Calculated properties

Within DFT (PBEsol), the (001) surface of gold (I4/mmm, No. 139) (film 8.6 angstroms in thickness) (remark: doubtful) is found to have a N(E) within ~0.2 eV of EF of 0.331 states/eV per atom. A sheet of BiSbTe3 (R3m, No. 160) (3-layer stack) was studied in HSEsol, where its computed lowest direct bandgap equals 0.657 eV. LiMgZnMn3O8 (R3m, No. 160) was studied in DFT (PBEsol), where its N(E) within ~0.4 eV of EF equals 0.233 states/eV per atom, its spin polarization around the Fermi energy equals -84.79 % and its max. atomic spin moment ms equals 2.489 μB. Within PET-OMat-S (machine-learned potential), a neutral O interstitial in rock-salt ZnO (Fm-3m) (32-atom cell, Zn-rich) is found to have a formation energy of 4.4 eV. Within r2SCAN meta-GGA, the (10-11) surface of PdIr (R-3m, No. 166) (film 9.4 angstroms in thickness) is found to have a computed band-gap energy of 0.0 eV. The (10-11) surface of lonsdaleite (carbon) (H-terminated 4.8 Å slab) was studied in PET-OMAD-S (machine-learned potential), where its surface formation energy with respect to the bulk and H2 molecules equals -0.985 J m-2. Within DFT (PBEsol), the (100) surface of Al3PAs2 (I-4m2, No. 119) (film 7.9 angstroms in thickness) is found to have a computed band-gap energy of 1.1 eV. ScCdInC2 (P-4m2, No. 115) was studied in GW (G0W0 from PBE), where its computed band-gap energy equals 0.6 eV. Within DFT (PBEsol), chalcopyrite lithium indium ditelluride is found to have a computed band-gap energy of 1.3 eV. When it is measured, the band gap is 1.46 eV (chalcopyrite). Within DFT (PBEsol), arsenic on the sulfur site (site 2 of 3) in ordered CdS0.75Te0.25 (P3m1, No. 156) (1 of 12 replaced) is found to have a substitutional energy of 1.7 eV. Within DFT-LDA, LaCrO3 (Pnma) (remark: not the ground state) is found to have a max. atomic spin moment ms of 2.249 μB. Measurements on it find an ordered moment of 2.8 μB (powder, for Cr, neutron diffraction). The (100) surface of ordered W0.5Mo0.5N (Pnnm, No. 58) (film 9.9 angstroms in thickness) was studied in DFT (PBE), where its vacuum work function equals 4.4 eV.